Formula & Space group & System & Functional & Volume [A^3/atom] & measured \\
\hline
Rb2KMn2F7 (rubidium potassium manganese fluoride) & I4/mmm & - & PBE+U & 17.3 & - \\
Pb2HfNbO6 (lead hafnium niobium oxide) & P4/mmm & +0.5% [001] uniaxial strain & PBEsol & 13.6 & - \\
TiO2 (titanium oxide) & Fd-3m & - & MACE-MPA-0 (machine-learned potential) & 24.9 & TiO2 (P42/mnm): volume 10.41 Å³/atom (diffraction) \\
TaMnB4 (tantalum manganese boride) & R3m & biaxially strained by +1% in the (0001) plane & MACE-MPA-0 (machine-learned potential) & 8.9 & - \\
Nb4Hf2C3 (niobium hafnium carbide) & C2/m & - & r²SCAN & 14.8 & - \\
GeTiO4 & P6_3mc & - & PBEsol & 22.6 & - \\
RuCoSi2 (ruthenium cobalt silicide) & P4/mmm & biaxially strained by +3% in the (001) plane & PBEsol & 11.9 & - \\
CoNiGe2 (cobalt nickel germanide) & Pmn2_1 & - & PW91 & 13.6 & - \\
NbSiC2 & P6_3mc & - & PET-OMAD-S (machine-learned potential) & 12.2 & - \\
LaBiAl2O6 (lanthanum bismuth aluminum oxide) & P4/mmm & - & MACE-MPA-0 (machine-learned potential) & 11.1 & - \\
B4NP2As & Amm2 & - & PET-OMat-S (machine-learned potential) & 10.9 & - \\
Au & Fm-3m & - & SCAN & 17.4 & volume 16.96 Å³/atom (diffraction) \\